Computed values

PBE predicts that lead zirconate titanate 50/50 (space group P4mm) ((100)-plane biaxial strain: -3.6%) has a V/N of 14 A^3/atom.

LDA predicts that GeSi3C3Sn (space group Pm) (at 2.5 GPa) has a V/N of 13 A^3/atom.

vdW-DF predicts that Rh2S3 (space group R-3c) (at 6 GPa) has a V/N of 17 A^3/atom. In experiments on Rh2S3 (Pbcn) at ambient pressure, the volume is 15.54 Å³/atom (diffraction).

PET-OMat-S (machine-learned potential) predicts that ScAs (space group Fm-3m) (at 16 GPa) has a V/N of 18 A^3/atom.

GFN1-xTB (tight binding) gives ordered Ga0.5Al0.5P (space group P3m1) (-3% strain applied along the [11-20] axis) a V/N of 22 A^3/atom.

r2SCAN gives CoPt2NiAl4 (space group Amm2) ((001)-plane biaxial strain: +4.5%) a V/N of 14 A^3/atom.

Stillinger-Weber (force field) predicts that Cd4SSe2Te (space group P3m1) (+1% biaxial strain in the (0001) plane) has a V/N of 29 A^3/atom.

PBE predicts that gallium orthovanadate (space group Cmmm) (at 10 GPa) has a V/N of 10 A^3/atom.